Calculated properties

DFT-HSE06 gives MnZnS2 (Cm, No. 8) (+2% isotropic strain within the (010) plane) a theoretical band gap of 3.06 eV. DFT-HSE06 predicts that gallium antimonide (R-3m, No. 166) (under 2 GPa pressure) has a theoretical band gap of 0.00 eV. Experimentally, GaSb (F-43m) at ambient pressure has a band gap of 0.8 eV (80 K, optical absorption edge). HSE06@PBE gives CsRbSCl6 (I-4m2, No. 119) a theoretical band gap of 3.03 eV. DFT-r2SCAN gives YAlN2 (P4/mmm, No. 123) a theoretical band gap of 0.93 eV. DFT-PBEsol predicts that a free-standing 2D crystal of ordered Bi2S1.5Te1.5 (+0.8% in-plane biaxial strain) has a theoretical band gap of 0.37 eV. PBE0 predicts that indium sesquioxide (Pbca, No. 61) (+1.5% [100]/[001] shear strain) (remark: doubtful: the step to a band edge, which was taken from another method's bands, may not hold here) has a theoretical band gap of 3.34 eV. In experiments on unstrained In2O3 (cubic bixbyite, Ia-3), the band gap is 2.9 eV. DFT-PBE predicts that TlBiSe2 (R-3m) has a theoretical band gap of 0.00 eV. DFT-PBE predicts that PtRu2NiSi4 (Pm) has a theoretical band gap of 0.00 eV. LAK gives GePb3C3Sn (Pmm2) (-0.75% uniaxial strain along [100]) a theoretical band gap of 0.00 eV. rev-vdW-DF2 gives Sc2GeSb2Se7 (P-3m1) a theoretical band gap of 0.41 eV. PBE+D3(BJ) gives In2TeP (Imma, No. 74) (under 6 GPa pressure) a theoretical band gap of 0.00 eV. DFT-PBEsol predicts that Na5FBr4 (I4/mmm, No. 139) has a theoretical band gap of 3.39 eV. DFT-PBEsol predicts that SrBaTi2O6 (P4/mmm, No. 123) has a theoretical band gap of 1.81 eV. Experimentally, Ba0.5Sr0.5TiO3 (alloy, Pm-3m) has an optical gap of 3.05 eV (film, spin-coated at 5500 rpm on Si(100), annealed 850 C, reflectance Tauc plot). MS2 predicts that BaPd2Bi2 (P4/mmm) has a theoretical band gap of 0.00 eV. DFT-PBEsol gives aluminium tantalate (Cmmm, No. 65) a theoretical band gap of 1.87 eV. PBE0@PBE gives ordered In0.5Al0.5N (R3m, No. 160) a theoretical band gap of 2.39 eV. In the lab, In0.5Al0.5N (alloy, wurtzite, P63mc) shows an optical gap of 2.56 eV (film, sputtered on sapphire, degenerate n-type 10^20-10^21 cm-3, Burstein-Moss shifted). HSE06@PBE predicts that SnSi5Ge6 (Pm, No. 6) (uniaxial strain ∥ [100]: +1.6%) has a theoretical band gap of 0.75 eV. HSEsol gives WMo3S3Se5 (P3m1) a theoretical band gap of 0.70 eV. DFT-PBE predicts that a free-standing 2D crystal of Sc2SeTe2 (-1.2% in-plane uniaxial strain perpendicular to the shortest lattice vector) has a theoretical band gap of 0.63 eV. DFT (LDA) predicts that ordered VS0.5Se1.5 (P3m1, No. 156) (-2% isotropic strain within the (0001) plane) has a theoretical band gap of 0.00 eV. DFT-HSE06 gives BaCaRe2H18 (P-3m1, No. 164) (uniaxial strain ∥ [0001]: +3.6%) a theoretical band gap of 4.69 eV. RPBE predicts that Hf2Ta3CrC6 (Cm, No. 8) has a theoretical band gap of 0.00 eV. HSE03 predicts that InMnO3 (P6_3/mmc, No. 194) (FM) has a theoretical band gap of 0.00 eV. LAK gives W3Al5 (Pmmm) a theoretical band gap of 0.00 eV.